Calculated properties

crystal & symmetry & system & functional & remark & result & lab value \\
\hline
Pb5HgSe6 & C2/m & -0.75% biaxial strain in the (001) plane & PET-OMAD-S (machine-learned potential) & - & volume 27.3 Å³ per atom & - \\
CoHf6Te2 & P-62m & - & PET-OMat-S (machine-learned potential) & without LO-TO splitting & highest zone-center phonon frequency 188 cm⁻¹ & - \\
S & P2_1/c & biaxial ε∥ = -3.6%, (100) plane & rev-vdW-DF2 & - & volume 23.3 Å³ per atom & unstrained S (P21/c): volume = 26.50 Å³/atom (diffraction) \\
NiPt6FeMn & Fmm2 & - & HSE06 & - & theoretical band gap 0.00 eV & - \\
TaNb3Co8Al4 & Pm-3m & - & PBEsol & - & volume 12.8 Å³ per atom & - \\
GaInAg2O4 & P-31m & - & MACE-MPA-0 (machine-learned potential) & - & transverse speed of sound in a polycrystal 2.424 km/s; elastic Debye temperature 336.9 K & - \\
TiHf2Ge2 & P4/mbm & - & HSE06 & - & volume 17.9 Å³ per atom & - \\
PtPd5 & P-62m & - & PBEsol & - & volume 14.7 Å³ per atom & - \\
HfO2 & Pbcn & +1.5% uniaxial strain along [001] & r²SCAN & - & mean electron effective mass 0.99 electron masses & - \\
ZnNi3La2Sb4 & P-4m2 & uniaxially strained by -1% along [110] & PBEsol & - & volume 20.3 Å³ per atom & - \\
Sn4InPd & P4/mmm & - & HSE06 & - & theoretical band gap 0.00 eV & - \\
TaW4Cr4 & I4/mmm & +2% biaxial strain in the (001) plane & r²SCAN & - & lattice constant a 9.334 Å; lattice constant c 3.010 Å; density 14.23 g/cm³; mean distance to the nearest neighbour 2.619 Å; shortest distance from Ta to its first shell of neighbours 2.708 Å; longest distance from Ta to its first shell of neighbours 3.054 Å & - \\
Mo2Nb2CN3 & P3m1 & pressurized to 6 GPa & PBEsol & - & volume 10.2 Å³ per atom & - \\
CoPO & P2_13 & - & PET-OMAD-S (machine-learned potential) & - & shear modulus (Hill average) 104.7 GPa; Young's modulus (Hill average) 265.9 GPa; elastic constant C11 400.5 GPa; elastic constant C12 89.00 GPa; elastic constant C44 79.82 GPa; Poisson's ratio (Hill average) 0.270 & - \\
PbV12As3 & Fm-3 & - & PET-MAD-S 1.6 (machine-learned potential) & - & longitudinal speed of sound in a polycrystal 6.357 km/s; transverse speed of sound in a polycrystal 3.563 km/s; elastic Debye temperature 494.4 K & - \\
BiMoF6 & R-3 & - & r²SCAN & - & volume 15.9 Å³ per atom & - \\
HgPb4S4Te & I4/m & - & MACE-MPA-0 (machine-learned potential) & - & volume 30.4 Å³ per atom & - \\
tetragonal NbYO4 & - & - & PBEsol & - & theoretical smallest direct gap 4.078 eV & NbYO4 (C2/c): band gap = 4.1 eV (powder, absorption edge and luminescence excitation) \\
CuTe & P4/nmm & - & rVV10 & - & density 6.693 g/cm³; mean distance to the nearest neighbour 2.640 Å; lattice constant a 3.890 Å; lattice constant c 6.270 Å; mean distance from the Cu site to its 8 nearest neighbours 2.695 Å & CuTe (Pmmn): density = 7.1 g/cm³ \\
Pd2AuAgSn4 & P-3m1 & - & HSE06 & without LO-TO splitting & highest zone-center phonon frequency 173 cm⁻¹ & - \\
CuZr & Pm-3m & - & WC & - & volume 16.8 Å³ per atom & - \\
TiTa2SiC4 & P3m1 & - & r²SCAN & - & formation energy -0.18 eV per atom & - \\
NiAg2Co2 & I4mm & - & EAM (force field) & - & lowest optical phonon at the zone centre (negative if imaginary) 85.98 cm⁻¹ & - \\
AgY2Ge6 & Amm2 & lattice parameters set to Y2CuGe6 values & r²SCAN & doubtful: the k-mesh, or the interpolation on it, may be too coarse & density of states within about 0.2 eV of the Fermi level 0.237 states/eV per atom & - \\